First-principles data

- cubic TiSi (space group Pm-3m), at 1.5 GPa: MACE-MPA-0 (machine-learned potential) mean atomic volume 15.1 Å3/atom
- β-Cu2HgI4 (space group I-42m), -2.4% biaxial strain in the (100) plane: r²SCAN mean atomic volume 32.7 Å3/atom [lab value: unstrained Cu2HgI4 (I-42m): volume = 32.45 Å³/atom (diffraction)]
- rhombohedral ScInO$_{3}$ (space group R3c): RPBE mean atomic volume 13.0 Å3/atom
- Sr2GaSbO6 (space group Fm-3m): PBEsol mean atomic volume 12.2 Å3/atom
- hexagonal Al$_{2}$NP (space group P-6m2): MACE-MPA-0+D3(BJ) (machine-learned potential) (remark: doubtful: it relaxed to a cell whose proportions differ from the given one's by over 8%) mean atomic volume 17.0 Å3/atom
- rhombohedral Ba$_{4}$CrMo$_{2}$O$_{12}$ (space group R-3m): PBE+U mean atomic volume 13.9 Å3/atom
- trigonal SnSi$_{5}$C$_{4}$Ge$_{2}$ (space group P3m1): optB86b-vdW mean atomic volume 14.5 Å3/atom
- SnSiGe2 (space group R3m): PET-MAD-S 1.6 (machine-learned potential) mean atomic volume 25.0 Å3/atom
- NaCuSe (space group P4/nmm): RPBE mean atomic volume 20.7 Å3/atom [lab value: volume = 19.11 Å³/atom (diffraction)]
- orthorhombic NbMo$_{5}$ (space group Cmmm): PET-MAD-S 1.6 (machine-learned potential) mean atomic volume 16.1 Å3/atom
- Sn3GeO4 (space group Cm), -1% uniaxial strain along [001]: rev-vdW-DF2 mean atomic volume 16.9 Å3/atom
- hexagonal GaBN$_{2}$ (space group P-62m), at 2 GPa: rev-vdW-DF2 mean atomic volume 10.9 Å3/atom
- cubic Y$_{2}$CdSe$_{4}$ (space group Fd-3m), at 0.5 GPa: PET-OMat-S (machine-learned potential) mean atomic volume 29.1 Å3/atom
- BaTl2 (space group P63/mmc): LDA mean atomic volume 32.0 Å3/atom
- trigonal WTaSe$_{3}$Te (space group P3m1): PBE+D3(BJ) mean atomic volume 21.6 Å3/atom
- cubic Be$_{4}$CuAl (space group F-43m), -1.5% (110) biaxial strain: CHGNet 0.3.0 (machine-learned potential) mean atomic volume 9.5 Å3/atom